* BaPdPO6 in No. 149: SevenNet-0 (machine-learned potential) shear modulus (Hill average) 35.62 GPa, Young's modulus (Hill average) 95.05 GPa, elastic constant C11 181.4 GPa, elastic constant C12 110.5 GPa, elastic constant C13 51.64 GPa, elastic constant C33 116.7 GPa
* CdZrSi2O7 in C2, -1.5% uniaxial strain along [100]: DFT-HSE06 calculated band gap 5.53 eV
* Lu2CrAlO6 in P4/mmm: DFT-HSE06 (remark: not the ground state) bulk modulus 221 GPa
* alpha-Sr2VO4 in I4/mmm, +0.75% biaxial strain in the (001) plane: DFT-PBEsol volume 13.0 Å³ per atom [experimental value: unstrained Sr2VO4 (I4/mmm): volume 13.22 Å³/atom (diffraction)]
* Ru3Mo3Ni2 in P4mm: MACE-MPA-0 (machine-learned potential) lowest optical phonon at the zone centre (negative if imaginary) 102.9 cm⁻¹
* WCl6 in R-3, at 4.5 GPa: HSE06+D3 calculated smallest direct gap 2.334 eV, hole mass (harmonic mean over directions) 0.732 m_e
* NbSnPt2S8 in No. 10: rVV10 (remark: without LO-TO splitting) highest zone-center phonon frequency 323 cm⁻¹
* BaPd2Sb2 in No. 139: SG4 formation energy -0.81 eV per atom
* AuH in P63mc: DFT-PBEsol lowest optical phonon at the zone centre (negative if imaginary) 18.74 cm⁻¹
* Ba2HfGeO6 in No. 123, under uniaxial strain of +1% in the [100] direction: DFT-PBEsol lattice constant c 7.888 Å, density 7.800 g/cm³, mean distance to the nearest neighbour 2.132 Å, shortest distance from O to its first shell of neighbours 1.851 Å, longest distance from O to its first shell of neighbours 2.061 Å, mean transverse strain -0.227 %
* TiSn2S4Se2 in No. 8: MGGAC hole mass (harmonic mean over directions) 0.474 m_e
* In3AlAs2Sb2 in No. 25: PET-MAD-S 1.6 (machine-learned potential) (remark: without LO-TO splitting) highest zone-center phonon frequency 326 cm⁻¹
* Zr4HfSiN2 in No. 187, biaxial ε∥ = +1.2%, (0001) plane: DFT-HSE06 density of states within about 0.2 eV of the Fermi level 0.507 states/eV per atom
* RbAgC2 in P4/mmm: DFT-HSE06 elastic constant C33 247.1 GPa, elastic constant C44 1.97 GPa, Poisson's ratio (Hill average) 0.292
* TaCu in No. 11: DFT-HSE06 formation energy 0.17 eV per atom
* Al3B5Sb5As3 in No. 156: PET-OMAD-S (machine-learned potential) volume 19.7 Å³ per atom
* Mo2Ir3Co3 in No. 6: PBEsol+DMFT largest lasting moment of a d shell in the paramagnet 0.466 μB, largest instantaneous moment of a d shell 1.767 μB, mass enhancement of the quasiparticles 1.461
* Fe8Co4SiGe3 in P-43m: r2SCAN-L (remark: doubtful: it includes the strain energy of another functional's geometry) formation energy -0.17 eV per atom
* NbNi5Pd3 in No. 44, cell parameters taken from NbPd3Au5: DFT-r2SCAN mean distance to the nearest neighbour 2.714 Å, mean distance from the Ni site to its 12 nearest neighbours 2.884 Å
* zirconium diselenide (ZrSe2) in No. 166, cell parameters taken from SnSe2: r2SCAN+D3(BJ) shear modulus (Hill average) 16.73 GPa, Young's modulus (Hill average) 42.30 GPa, elastic constant C11 108.5 GPa, elastic constant C12 21.13 GPa, elastic constant C13 7.85 GPa
* VTe2 in P-6m2, spins ferromagnetic: optPBE-vdW net magnetic moment 0.33 μB per atom
* Y3Co2Zn4 in P-6: PET-OMat-S (machine-learned potential) (remark: without LO-TO splitting) highest zone-center phonon frequency 184 cm⁻¹
* ordered Ta0.5Nb0.5Pd2 in No. 65, (001)-plane biaxial strain: +2%, cell clamped out of plane: DFT-r2SCAN (remark: doubtful) energy relative to the unstrained cell 19.09 meV/atom
* AgCu2In5 in No. 8, biaxial ε∥ = -0.8%, (001) plane: DFT-HSE06 volume 20.7 Å³ per atom